## SrHgPI (space group Pmm2), at the lattice parameters of SrHgPBr
r2SCAN+D3(BJ)-ATM results
lowest optical phonon at the zone centre (negative if imaginary): 22.81 cm⁻¹

## Ba2LaAl3O9 (space group P-3m1), on the lattice of Ba2LaFe3O9
revPBE results
remark: doubtful
density of states within about 0.4 eV of the Fermi level: 0.546 states/eV per atom

## MgZnSe2 (space group P3m1)
PET-OMat-S (machine-learned potential) results
shear modulus (Hill average): 19.59 GPa
Young's modulus (Hill average): 51.84 GPa
elastic constant C11: 76.23 GPa
elastic constant C12: 37.78 GPa
elastic constant C13: 30.68 GPa
elastic constant C33: 89.00 GPa

## B2 RuTi (space group Pm-3m)
LDA results
volume: 13.8 Å³ per atom
experiment: volume 14.42 Å³/atom (diffraction)

## ZrAs (zirconium monoarsenide) (space group P63/mmc), wurtzite-type initial configuration
PET-OMat-S (machine-learned potential) results
energy relative to the P63/mmc structure: 309.6 meV/atom

## ZnIn2SiO6 (space group R-3), biaxial ε∥ = +2%, (0001) plane
PET-MAD-S 1.6 (machine-learned potential) results
volume: 10.7 Å³ per atom

## zinc-blende silver iodide
PBE results
remark: without LO-TO splitting
highest zone-center phonon: 90 cm⁻¹
experiment: AgI (P63mc): highest zone-centre phonon 112 cm⁻¹ (nanostructure, Raman scattering)

## W3Co2Ni (space group P-3m1)
r2SCAN results
density of states within about 0.2 eV of the Fermi level: 0.872 states/eV per atom